First-principles data

Formula  Symmetry  System  Functional  Result  experiment
MgZnSSe  P3m1, no. 156  +2% equibiaxial strain in (0001)  DFT (r2SCAN)  calculated smallest valence-to-conduction band gap at the same k-point 2.259 eV  -
delafossite CuAlO2  R-3m, no. 166  -1.6% equibiaxial strain in (0001)  WC  volume 9.7 Å3/atom  unstrained CuAlO2 (R-3m): volume 10.04 Å³/atom (diffraction)